Calculated properties

When Cu2ZnHfS4 (I-42m) (-0.8% (001) biaxial strain) is calculated with HSE12s+SOC, the theoretical band gap Eg is 2.55 eV.
When MgZnO2 (Cmmm) (-1.5% (001) biaxial strain) is calculated with DFT-HSE06, the theoretical band gap Eg is 3.74 eV. In experiments on Mg0.5Zn0.5O (alloy), the band gap is 4.5 eV (film).
When MgNb2O6 (C2/m) is calculated with HISS+SOC, the theoretical band gap Eg is 6.46 eV. Measurements on MgNb2O6 (Pbcn) find an optical gap of 4.2 eV (single crystal, 15 K, optical absorption edge).
When Y3AlN (Pm-3m) (-1.6% (111) biaxial strain) is calculated with DFT-r2SCAN, the theoretical band gap Eg is 0.00 eV.